Simulation summary

At the HSE06 level, Mg$_2$Sc$_3$TiS$_8$ (space group R$\bar{3}$m) shows a volume of 21.2 Å³ per atom. According to r2SCAN+DMFT at 600 K, Li$_2$AcV$_2$O$_6$ (space group P4/mmm) (double counting: following, bands: r2scan, kelvin: 600) has a magnetic ions' share of the states at the poorer edge of the gap by DMFT, taken as 0 if there is no gap or a wide band sets it of 0.00 %. At the r2SCAN level, NaMgSiF$_7$ (space group Imma) shows a bulk modulus of 58 GPa. According to the learned potential PET-OMATPES, at its own relaxed structure and not DFT's, CoSn-type FeSn has a volume in a learned potential, at its own relaxed structure of 18.39 Å³ per atom, a formation energy in a learned potential, at its own relaxed structures of 0.066 eV per atom and an energy above rivals in a learned potential, at its own relaxed structures of 66 meV per atom. Experiment gives it a volume of 18.15 Å³/atom (diffraction).